When Ni₄PtFe (C2/m) is calculated with r2SCAN, the theoretical E_gap is 0.0 eV.
We ran LDA on PdCr₃ (Pm3̄n) and found that its theoretical E_gap is 0.0 eV.
We ran HSE06 on L12 SnPt₃ (Pm3̄m) (-2% strain applied along the [111] axis) and found that its theoretical E_gap is 0.0 eV.
When ordered NbWS₃.₅Se₀.₅ (P3m1) (+1.8% shear deformation between [11̄00] and [0001]) is calculated with GFN1-xTB (tight binding), the theoretical E_gap is 0.0 eV.
When ordered Ga₀.₆₂₅Al₀.₃₇₅Te₀.₃₇₅Se₀.₆₂₅ (P3m1) (+1.2% shear deformation between [112̄0] and [11̄00]) is calculated with HSE06+D3(BJ), the theoretical E_gap is 1.2 eV.
When SrP₃ (C2/m) (at a pressure of 1 GPa) is calculated with AM05, the theoretical E_gap is 0.0 eV.
When C₆H₁₈I₂N₂Pd (C2/m) is calculated with HSE06, the theoretical E_gap is 2.9 eV.
We ran PBEsol on SnCdPb₃Te₅ (R3m) ((0001) biaxial strain, ε = +0.8%) and found that its theoretical E_gap is 0.3 eV.
When YSe (Fm3̄m) (constrained to the YS lattice) is calculated with AM05, the theoretical E_gap is 0.0 eV. In the lab, unstrained YSe (Fm-3m) shows a band gap of 0 eV (a metal, no gap).
When ordered In₀.₅Al₀.₅P₀.₂₅As₀.₇₅ (Cmm2) ((001) biaxial strain, ε = -1.5%) is calculated with HSE06, the theoretical E_gap is 1.7 eV.
We ran HSE06 on alpha-SnS (Pnma) (+1.6% biaxial strain in (001), no Poisson relaxation) and found that its theoretical E_gap is 1.7 eV. In the lab, unstrained SnS (Pnma) shows a band gap of 1.08 eV (300 K, optical absorption).
We ran PBEsol on Cd2Zn5Te7 (R3m) and found that its theoretical E_gap is 0.8 eV.
When Sc4SnAsTe2 (P2/m) (on the lattice of Sc4GeAsTe2) is calculated with HSE06, the theoretical E_gap is 0.0 eV.
We ran HSE06 on Al₃CoNi₂ (P4/mmm) (constrained to the Pt₂CoAl₃ lattice) and found that its theoretical E_gap is 0.0 eV.
We ran LDA on stannite-type SnHgCu₂S₄ (at a pressure of 4 GPa) and found that its theoretical E_gap is 0.0 eV. In the lab, SnHgCu2S4 (I-42m) at ambient pressure shows a band gap of 0.9 eV (powder, diffuse reflectance).
We ran evGW0@r²SCAN on CaGe₄O₉ (C2) ((010) biaxial strain, ε = +0.5%) and found that its theoretical E_gap is 6.0 eV.
When Zn₅CdO₆ (P3m1) is calculated with PBEsol+D3, the theoretical E_gap is 0.2 eV.
When Mn₂B (I4/mcm) is calculated with PBEsol+SOC, the theoretical E_gap is 0.0 eV. Measurements on Mn2B (phase not stated) find a band gap of 0 eV (a metal, no gap).
When ordered Be₂Hf₀.₂₅Zr₀.₇₅ (Fmmm) is calculated with HSE06, the theoretical E_gap is 0.0 eV.
We ran rev-vdW-DF2 on InSCl (R3m) and found that its theoretical E_gap is 1.8 eV.
When Mo₂TaHfZr₄C₈ (C2/m) is calculated with PBEsol+DMFT, the theoretical E_gap is 0.0 eV.
When LuMg₄La₃ (P4/mmm) (+2.25% biaxial strain in (001), no Poisson relaxation) is calculated with rev-vdW-DF2, the theoretical E_gap is 0.0 eV.
When PdCoFe₁₀ (C2/m) (ε = +2% along [010], all other strain components zero) is calculated with r2SCAN, the theoretical E_gap is 0.0 eV.
We ran r2SCAN on ordered Hg₀.₂₅Cd₀.₇₅Te₀.₂₅Se₀.₇₅ (R3m) and found that its theoretical E_gap is 0.5 eV.